Calculated properties

Al3Sc6In2GaN12 (P-1, no. 2) was studied in DFT (LDA) (remark: doubtful: it includes the strain energy of another functional's geometry), where its ΔH_mix relative to AlSc2InN4 (P2/m) and AlSc2GaN4 (P2/m) equals 6.618 meV per atom.
A W-for-Mg substitution in orthorhombic MgGeN2 (Pna2_1, no. 33) (on 1 of 8 sublattice sites) was studied in PBEsol+U (remark: doubtful: differences from other cells or methods may come from unequal k-meshes, smearings or other settings), where its maximum atom-resolved spin moment equals 1.368 μB.
A Cu-for-Au substitution in intermetallic Mg3Au (P6_3cm, no. 185) (on 1 of 6 sublattice sites) was studied in TM, where its mean density of states in a window of roughly ±0.4 eV centred on EF equals 0.316 states/eV per atom.
Within HISS, a Mn-for-Ti substitution (4-fold site) in Ti3Si2 (titanium silicide) (P4/mbm, no. 127) (on 1 of 18 sublattice sites) is found to have a mean density of states in a window of roughly ±0.4 eV centred on EF of 0.442 states/eV per atom, a spin polarisation of the electronic states near the Fermi level of 9.02 %, a total spin magnetic moment of the cell of 2.101 μB and a maximum atom-resolved spin moment of 4.253 μB.
intermetallic HfTa4Ir5 (1 1 0) (P4/mmm, no. 123) (thickness t = 4.1 Å) was studied in HSEsol (remark: doubtful: it includes the strain energy of another functional's geometry), where its surface energy σ equals 3.01 J/m2.
intermetallic CoPtNi2 (I4/mmm, no. 139) was studied in PBEsol+SOC, where its calculated electronic band gap equals 0.00 eV.
A Bi-for-Sn substitution in VSnO2 (vanadium tin oxide) (R-3m, no. 166) (on 1 of 7 sublattice sites) was studied in DFT (r2SCAN), where its cell length a equals 3.099 Å, its cell length c equals 19.88 Å, its average bond length at the dopant site (2 nearest neighbors) equals 2.324 Å and its relative change in mean atomic volume equals 1.976 %.
P substituting for Te (next to 1 Cd and 3 Zn) in Cd2Zn2S3Te (P3m1) (1 in 6) was studied in DFT (r2SCAN), where its cell length a equals 4.045 Å, its cell length c equals 27.19 Å, its average bond length at the dopant site (4 nearest neighbors) equals 2.344 Å and its relative change in mean atomic volume equals -2.081 %.
Co substituting for Si in Cu2SiS3 (Cmc21) (25% Co) was studied in mBEEF (remark: doubtful: the moment doesn't fit the electron count, so bands are partly filled on this k-mesh), where its total spin magnetic moment of the cell equals 1.691 μB and its maximum atom-resolved spin moment equals 2.029 μB.
Hg2SiS4 (I-42m, no. 121) was studied in PET-OMAD-S+D3(BJ) (machine-learned potential), where its formation energy equals -0.49 eV/atom.
The (111) surface of Rb2PdI6 (Fm-3m) (6.4 Å film) was studied in rev-vdW-DF2, where its surface energy σ equals 0.15 J/m2.
Within DFT (r2SCAN), a thin (100)-oriented layer of intermetallic BaMgGa3 (about 14 Å thick, with indium in place of the outermost gallium) is found to have a mean density of states in a window of roughly ±0.2 eV centred on EF of 0.417 states/eV per atom.
A neutral vacancy on the Se sublattice in RbFeSe2 (rubidium iron selenide) (C2/c, no. 15) (32-atom host supercell) was studied in DFT (r2SCAN), where its mean radial shift ⟨Δr⟩ of the defect's first neighbours (negative if inward) equals 0.424 Å and its displacement d_max of the most displaced host atom equals 0.440 Å.
Ba2SrCl6 (Immm) was studied in hybrid DFT (HSE06), where its formation energy equals -2.75 eV/atom.
intermetallic FeRhAl2 (1 1 0) (P4/mmm, no. 123) (thickness t = 6.2 Å) was studied in DFT (r2SCAN), where its mean density of states in a window of roughly ±0.2 eV centred on EF equals 0.491 states/eV per atom, its spin polarisation of the electronic states near the Fermi level equals -14.00 % and its maximum atom-resolved spin moment equals 2.682 μB.
Within DFT (r2SCAN), a Bi-for-Se substitution in stannite Cu2HgSnSe4 (I-42m, no. 121) (on 1 of 16 sublattice sites) is found to have a cell length a of 5.872 Å, a cell length c of 11.65 Å, an average bond length at the dopant site (4 nearest neighbors) of 2.726 Å and a relative change in mean atomic volume of 1.643 %.
Within vdW-DF2, UScS3 (Cmcm) is found to have a mean density of states in a window of roughly ±0.4 eV centred on EF of 0.748 states/eV per atom, a spin polarisation of the electronic states near the Fermi level of 75.88 % and a maximum atom-resolved spin moment of 2.413 μB.
Within DFT (r2SCAN), intermetallic Ba4PtAg2 (1 1 0) (C2/m, no. 12) (thickness t = 4.5 Å) is found to have an average nearest-neighbour interatomic distance of 2.932 Å, a film thickness measured between the outermost atomic centers of 2.555 Å and a shortest interatomic distance d_min of 2.715 Å.
Within DFT-PBEsol, neutral Zr on the Pb site in Zr2PbO2 (zirconium lead oxide) (I4/mmm, no. 139) (25-atom host supercell) (remark: doubtful: the average over energy may be far from the value at the Fermi level itself, and can even change the other way) is found to have a mean density of states in a window of roughly ±0.4 eV centred on EF of 0.490 states/eV per atom.
A (0 0 1) slab of RbTiSe2 (rubidium titanium selenide) (C2/c, no. 15) (thickness t = 11.0 Å) was studied in DFT (r2SCAN), where its surface energy σ equals 0.64 J/m2.
Within hybrid DFT (HSE06), neutral In on the Ag site (site 1 of 4) in Ag3In2GaSe6 (silver indium gallium selenide) (C2, no. 5) (24-atom host supercell) is found to have a mean radial shift ⟨Δr⟩ of the defect's first neighbours (negative if inward) of 0.323 Å and a displacement d_max of the most displaced host atom of 0.549 Å.
Within DD-r2SCANH, B8N3P4As (Pmm2, no. 25) is found to have a calculated largest eigenvalue gap in the neighborhood of the Fermi level of 1.492 eV and a calculated energy separation between the highest filled and lowest empty states of 1.492 eV.
Within DFT-PBEsol, NaLiZnTe2 (sodium lithium zinc telluride) (P3m1, no. 156) (remark: without LO-TO splitting) is found to have a maximum zone-center phonon frequency (no LO-TO splitting) of 346 cm-1.
Within LAK, intermetallic Cu2Al3 (P-3m1, no. 164) is found to have a mean density of states in a window of roughly ±0.4 eV centred on EF of 0.221 states/eV per atom.
A neutral vacancy on the In sublattice in intermetallic Pd9CuIn2 (P4/mmm, no. 123) (relative to the pure elements, supercell of 24 atoms) was studied in hybrid DFT (HSE06) (remark: doubtful: it includes the strain energy of another functional's geometry), where its formation energy equals 3.77 eV.
A neutral vacancy on the Sb sublattice (site 2 of 5) in Sb10Se3 (R-3m, no. 166) (supercell of 52 atoms, under antimony-rich conditions) was studied in vdW-DF-cx (remark: doubtful: it includes the strain energy of another functional's geometry), where its formation energy equals 1.42 eV.
Within DFT-PBEsol, In substituting for Ge (site 3 of 3) in Ge5Si3 (P-4m2) (1 in 20) is found to have a substitution energy of 0.73 eV.
Within DFT (r2SCAN), a Cl-for-S substitution (site 4 of 4) in a sheet of Hf3TiS4Se4 (on 1 of 12 sublattice sites) (remark: doubtful) is found to have a calculated largest eigenvalue gap in the neighborhood of the Fermi level of 0.584 eV.
Within DFT-PBEsol, Pb4CdSTe4 (R-3m) is found to have an elastic-constant Debye temperature TD of 171.8 K.
A (10-10) slab of NaTl2CrCl6 (sodium thallium chromium chloride) (P-3m1, no. 164) (thickness t = 6.0 Å) was studied in DFT-PBEsol, where its maximum atom-resolved spin moment equals 2.719 μB.
As measured, SnSe (orthorhombic (GeS-type, Pnma)) has an electron affinity of 4.03 eV ((100) face, photoemission plus optical absorption). Within DFT (LDA), rock-salt SnSe (1 1 0) (thickness t = 12.6 Å) is found to have an electron affinity of 4.36 eV.
A C-for-N substitution (site 5 of 5) in In4Al2N5P (P3m1, no. 156) (on 1 of 15 sublattice sites) was studied in MACE-MPA-0 (machine-learned potential), where its substitution energy equals 2.23 eV.